Computed values

At the BEEF-vdW level, LiNbO3-type magnesium titanate shows a computed width of the largest electronic gap close to EF of 3.514 eV and a computed occupied-unoccupied gap of 3.514 eV. Experiment gives MgTiO3 (geikielite, R-3) a band gap of 3.7 eV. According to r²SCAN+D3(BJ), strontium pyroniobate (C2/m, monoclinic) has a computed width of the largest electronic gap close to EF of 4.552 eV and a computed occupied-unoccupied gap of 4.552 eV. Experiment gives Sr2Nb2O7 (layered perovskite, Cmc21) a band gap of 4.0 eV. According to HSE, a neutral Sc vacancy in Sr3Sc2Cu2O5Se2 (I4/mmm, tetragonal) (28-atom cell) (remark: doubtful: the moment doesn't fit the electron count, so bands are partly filled on this k-mesh) has a computed width of the largest electronic gap close to EF of 2.668 eV, a computed occupied-unoccupied gap of 0.000 eV, a total spin moment ms of the cell of 1.5 Bohr magnetons and a largest on-site spin moment of 0.513 Bohr magnetons. Experimentally, undoped Sr3Sc2Cu2O5Se2 (I4/mmm) has a band gap of 2.9 eV. According to r²SCAN0, P on the O site (site 3 of 4) in Ba2ZnO3 (C2/c, monoclinic) (1 in 12) (remark: doubtful) has a computed width of the largest electronic gap close to EF of 2.191 eV. At the DD-PBE0 level, InGaAl4As6 (Pm, monoclinic) shows a computed width of the largest electronic gap close to EF of 1.652 eV and a computed occupied-unoccupied gap of 1.652 eV. According to DD-r²SCANH, Fr2LiAlF6 (P-3m1, trigonal) has a computed width of the largest electronic gap close to EF of 11.76 eV and a computed occupied-unoccupied gap of 11.76 eV. According to r²SCAN+rVV10, a neutral Sb-on-Al antisite (next to 4 As) in Al5As4Sb (Imm2) (30-atom cell) has a computed width of the largest electronic gap close to EF of 0.409 eV and a computed occupied-unoccupied gap of 0.265 eV. At the DD-r²SCANH level, S on the Se site in CuAlSnSe4 (I-4, tetragonal) (1 in 20) shows a computed width of the largest electronic gap close to EF of 1.917 eV and a computed occupied-unoccupied gap of 1.917 eV. In experiments on undoped CuAlSnSe4 (tetragonal), the band gap is 1.9 eV. At the DSH level, Mg2Cd3HgS6 (Cm) shows a computed width of the largest electronic gap close to EF of 2.965 eV and a computed occupied-unoccupied gap of 2.965 eV. According to DD-r²SCANH, a neutral N vacancy (next to 2 Al, 1 Ga and 1 In) in InGa3Al2N6 (P31m, trigonal) (36-atom cell) (remark: doubtful: the run may have ended in a false, metastable or unconverged electronic or spin state) has a computed width of the largest electronic gap close to EF of 2.574 eV, a computed occupied-unoccupied gap of 0.000 eV, a total spin moment ms of the cell of 0.250 Bohr magnetons and a largest on-site spin moment of 0.023 Bohr magnetons. At the HSE level, a neutral H vacancy (site 1 of 5) in Engel's salt (KMgH9C2O10) (46-atom cell) shows a computed width of the largest electronic gap close to EF of 4.759 eV, a computed occupied-unoccupied gap of 1.729 eV, a total spin moment ms of the cell of 1 Bohr magnetons and a largest on-site spin moment of 0.303 Bohr magnetons. According to HSE, Zn substituting for Ga (site 3 of 5) in InGa5AlP7 (Imm2) (1 in 10) has a computed width of the largest electronic gap close to EF of 1.748 eV and a computed occupied-unoccupied gap of 0.000 eV. At the HSEsol level, a neutral H interstitial in SrSnO3 (P21/m) (30-atom cell) shows a computed width of the largest electronic gap close to EF of 2.221 eV, a computed occupied-unoccupied gap of 0.966 eV, a total spin moment ms of the cell of 1 Bohr magnetons and a largest on-site spin moment of 0.189 Bohr magnetons. Experimentally, undoped SrSnO3 (orthorhombic, Pnma) has an optical gap of 3.88 eV (powder, UV-Vis reflectance). At the HSE level, Cd on the Al site in Sr3Al2As4 (C2/c, monoclinic) (1 in 8) shows a computed width of the largest electronic gap close to EF of 1.658 eV and a computed occupied-unoccupied gap of 0.000 eV. According to TASK, neutral interstitial Cu in Bi3SbS3Te3 (Cm, monoclinic) (30-atom cell) (remark: doubtful: the moment doesn't fit the electron count, so bands are partly filled on this k-mesh) has a computed width of the largest electronic gap close to EF of 0.990 eV and a computed occupied-unoccupied gap of 0.000 eV. At the HSE level, neutral interstitial F in Cd4Zn4SSe7 (P3m1, trigonal) (48-atom cell) shows a computed width of the largest electronic gap close to EF of 1.601 eV and a computed occupied-unoccupied gap of 0.000 eV.